Calculated properties

We ran r2SCAN meta-GGA on chalcopyrite CuInS2 (space group I-42d) (+3% biaxial strain in the (001) plane) (remark: without LO-TO splitting) and found that its highest-frequency Γ mode without LO–TO splitting is 306 cm⁻¹. Experimentally, unstrained CuInS2 (I-42d) has a highest zone-centre phonon of 328 cm⁻¹ (infrared spectroscopy).
We ran DFT (PBEsol) on LaZnAl (space group #44) and found that its electronic density of states near the Fermi level (within about 0.4 eV) is 0.609 states/eV per atom, its orientationally averaged unscreened plasma frequency is 2.437 eV and its product of resistivity and electron mean free path, averaged over directions is 31.11 10⁻¹⁶ Ω m².
When MgHgO2 (space group #194) is calculated with MS0, the ΔEf is -1.68 eV/atom.
When Ta8CuRuRh2 (space group #139) (in the Zr8CuRuRh2 lattice) is calculated with DFT (PBEsol) (remark: without LO-TO splitting), the highest-frequency Γ mode without LO–TO splitting is 138 cm⁻¹.